orthorhombic Cl2H5N (space group Imm2, orthorhombic), at 8 GPa by PBEsol+D3(BJ) → calculated smallest valence-to-conduction band gap at the same k-point 6.273 eV
monoclinic Cu2GeS3 (space group Cc), -1.5% biaxial strain in the (001) plane by TASK → calculated smallest valence-to-conduction band gap at the same k-point 0.766 eV [experimental value: unstrained Cu2GeS3 (Cc): band gap 1.59 eV (exciton photoluminescence)]
hexagonal BrCaHO (space group P6_3mc, hexagonal), on the lattice of SrHOBr by HSE06 → calculated smallest valence-to-conduction band gap at the same k-point 5.316 eV
orthorhombic GaO6Y3 (space group Cmc2_1, orthorhombic), at 4 GPa by DD-r²SCANH+SOC → calculated smallest valence-to-conduction band gap at the same k-point 6.900 eV [experimental value: GaO6Y3 (Cmc21) at ambient pressure: band gap 5.49 eV (powder, UV-visible absorption)]